Simulation summary

DFT (r2SCAN) predicts that In6Sb5N [P31m] (-1.2% biaxial strain in the (0001) plane) has a mean density of states in a window of roughly ±0.4 eV centred on E_F of 0.071 states/eV per atom, an E(ε) − E(0) of 3.292 meV atom⁻¹ and a mean in-plane stress (negative in compression) of -1.376 GPa.
DFT-PBEsol predicts that Ga2AlAsSb2 [I-4m2, no. 119] has a volume of 21.3 Å3/atom.
DFT-PBE predicts that Ru2IrNiSi8 [R3m] (at 5 GPa) has a volumetric strain of -2.983 %.
DFT (r2SCAN) gives WP2 [C2/m, no. 12] an E_form of -0.38 eV atom⁻¹.
DFT (r2SCAN) gives Ba2HgGeO5 [Pmm2, no. 25] a mean density of states in a window of roughly ±0.2 eV centred on E_F of 0.136 states/eV per atom.
MACE-MPA-0 (machine-learned potential) gives AuAl2Bi2 [C2/c, no. 15] (-1% uniaxial strain parallel to [001]) an E(ε) − E(0) of 0.232 meV atom⁻¹ and an axial stress under uniaxial loading (tensile positive) of -0.299 GPa.
DFT-PBEsol gives In2PAs [Pm, no. 6] (Pm-ordered, unlike-pair fraction 56%) a calculated density of 5.235 g/cm^3, an average nearest-neighbor distance ⟨d_NN⟩ of 2.565 Å, a cell parameter a of 7.311 Å, a unit cell dimension b of 4.225 Å, a cell parameter along the c axis of 10.34 Å and a conventional unit-cell parameter β of 90.06 degrees.
DFT (LDA) predicts that GaBNSb [R3m, no. 160] has a mean density of states in a window of roughly ±0.2 eV centred on E_F of 0.113 states/eV per atom.
rigid-ion Morse (force field) gives SnSiO4 [Cmmm] (on the lattice of GeSiO4) a Hill shear modulus of 167.4 GPa and a polycrystalline Young's modulus (Hill) of 446.0 GPa.
DFT (r2SCAN) predicts that Ti3MoN2 [C222_1, no. 20] (remark: doubtful: it includes the strain energy of another functional's geometry) has an energy relative to the ordered Imm2 structure of -3.312 meV atom⁻¹.
GW (G0W0 from PBE) gives Na2SnMoO6 [R-3] a calculated electronic band gap of 3.66 eV.
PBEsol+D3(BJ) predicts that In2GaAlS6 [P-6m2] has a hole effective mass (harmonic mean over directions) of 0.792 mₑ.
WC gives LiPdGaF6 [P-31c, no. 163] (remark: doubtful: it includes the strain energy of another functional's geometry) an E_form of -2.13 eV atom⁻¹.
As measured, unstrained AlCu (C2/m) has a volume of 14.03 Å³/atom (diffraction). DFT (LDA) gives η2-AlCu [C2/m] (+1.2% biaxial strain in the (001) plane) a volume of 13.5 Å3/atom.
PET-OMAD-S (machine-learned potential) gives Sn3Si5 [Pm, no. 6] (remark: without LO-TO splitting) a top zone-centre optical mode of 462 cm-1.
DFT-PBE predicts that B2 IrAl [Pm-3m, no. 221] has a Voigt-Reuss-Hill Poisson ratio ν_VRH of 0.329, a longitudinal wave velocity of the polycrystalline aggregate of 5.134 km/s, a transverse sound velocity v_t of the polycrystalline aggregate of 2.592 km/s and a Θ_D (elastic) of 361.3 K.